Computed values

According to DFT-PBEsol, monoclinic HfNi3Si2Ge2 (Pm) (at 3 GPa) has a crystal density of 8.216 g/cm3, a mean distance to the closest neighbouring atom of 2.352 Å and an average nearest-neighbor distance at the 7-coordinate Ni site of 2.447 Å. As measured, unstrained Zr0.5Ti0.5O2 (alloy, Pbcn) has a band gap of 3.65 eV (diffuse reflectance at room temperature). According to r²SCAN0, cubic ordered Zr0.5Ti0.5O2 (F-43m) (keeping the GeTiO4 lattice) has a calculated minimum direct energy gap of 7.578 eV. At the PET-OMAD-S+D3(BJ) (machine-learned potential) level, α-titanium nitride bromide (biaxial ε∥ = +0.75%, (001) plane) shows a lowest ω_opt(Γ) (< 0 if imaginary) of 71.65 cm^-1. According to DFT-PBEsol, NiFe3N (Pm-3m) has an enthalpy of formation of -0.08 eV/atom. According to DFT-PBE, tetragonal SrCaCu2O4 (I4/mmm) (biaxial ε∥ = -0.5%, (001) plane) has an atomic volume of 12.7 Å^3/atom. According to DFT-PBEsol, CdCaF4 (Cmmm) has a bulk modulus B0 of 77 GPa. At the DFT-PBE level, trigonal AgCuCl2 (P3m1) (biaxial ε∥ = +1.2%, (0001) plane) shows a me* of 0.21 m_0. According to DFT-PBE, orthorhombic GaSbTe3 (Immm) has an atomic volume of 30.1 Å^3/atom.